Calculated properties

Task: estimate the rev-vdW-DF2 result for 1T-tin diselenide.
Answer: cell volume per atom 26.2 Å³/atom
When SnSe2 (P-3m1) is measured, the volume is 25.64 Å³/atom (diffraction).

Q: What does GW (G0W0 from PBE) give for bismuth niobate (BiNbO4) (Cmmm)?
A: The computed smallest direct gap is 2.089 eV.
Experimentally, BiNbO4 (P-1) has an optical gap of 3.36 eV (at an unstated temperature, by diffuse reflectance, on a polycrystal).

Q: What does rev-vdW-DF2 give for the niobium tungsten sulfide NbW3S8 (Imm2) (-3% equibiaxial strain in (010))?
A: The cell volume per atom is 17.3 Å³/atom.

Task: estimate the r²SCAN result for hafnium silicate (HfSiO4) (Fmmm) (-1.6% uniaxial strain parallel to [010]).
Answer: cell parameter a 5.577 angstrom, unit-cell parameter b 13.26 angstrom, lattice parameter c 15.10 angstrom, density 3.218 g/cm3, average nearest-neighbour interatomic distance 1.716 angstrom and shortest center-to-vertex distance in the Hf coordination polyhedron 1.906 angstrom
Experimentally, unstrained HfSiO4 (hafnon, zircon type, I41/amd) has a density of 7 g/cm³.

Q: What does MACE-MPA-0 (machine-learned potential) give for ZrGeSi2S8 (I-4) (remark: without LO-TO splitting)?
A: The highest Γ-point phonon frequency is 392 cm⁻¹.

Task: estimate the GGA-PBE result for Au2CuSn3 intermetallic (P-3m1) (-1% uniaxial strain parallel to [1-100]).
Answer: mean density of states in a window of roughly ±0.4 eV centred on E_F 0.338 states/eV per atom

Task: estimate the GGA-PBE result for the cobalt nickel silicide CoNi3Si8 (P4/mmm).
Answer: enthalpy of formation -0.40 eV/atom

Q: What does PET-OMAD-S (machine-learned potential) give for zinc germanium nitride (ZnGeN2) (R-3m)?
A: The enthalpy of formation is 0.05 eV/atom.

Task: estimate the WC+SOC result for a sheet of ZrSSe (-1.6% biaxial strain in its plane) (remark: doubtful: the gap is so narrow that the bands may be inverted).
Answer: electron effective mass 0.34 m_e

Q: What does MACE-MPA-0 (machine-learned potential) give for ordered Ge0.8Sn0.2Se (R-3m)?
A: The lowest optical-branch frequency at the BZ center (negative for an imaginary mode) is -31.08 cm⁻¹.

Q: What does GGA-PBEsol give for In4C3N (Pm-3m)?
A: The mean density of states in a window of roughly ±0.2 eV centred on E_F is 0.537 states/eV per atom, the isotropic shear modulus μ (Hill approximation) is 67.22 GPa, the VRH Young's modulus is 175.3 GPa, the single-crystal elastic constant C11 is 249.6 GPa, the single-crystal elastic constant C12 is 98.60 GPa and the single-crystal elastic constant C44 is 62.22 GPa.

Task: estimate the GW (G0W0 from PBE) result for ordered GaP0.25As0.75 (Pm) (under 2 GPa).
Answer: computed band-gap energy 1.50 eV
In experiments on GaP0.25As0.75 (alloy, F-43m), the band gap is 1.72 eV (film, photoluminescence).